Simulation summary

LiMgCrF6 in P42nm
functional: r2SCAN+U
volume: 10.6 Å³/atom

FeSi-type chromium monosilicide
functional: GGA-PBE
volume: 12.1 Å³/atom
experimental value: volume 12.33 Å³/atom (diffraction)

rhombohedral K₃OF in No. 161
functional: r²SCAN
volume: 22.8 Å³/atom

rhombohedral Cs₃RbO₂ in No. 166
functional: r²SCAN
volume: 33.7 Å³/atom

orthorhombic Ti₇Cl₁₆ in No. 58
functional: r2SCAN+rVV10
volume: 20.8 Å³/atom
experimental value: volume 21.57 Å³/atom (diffraction)

monoclinic LuTi₂Se₄ in No. 12
functional: r²SCAN
volume: 22.5 Å³/atom

YbPt3 in Pm-3m
functional: GGA-PBE
volume: 17.3 Å³/atom
experimental value: volume 16.39 Å³/atom (diffraction)

tetragonal Li₂MgI₄ in No. 82
functional: r2SCAN+rVV10
volume: 35.3 Å³/atom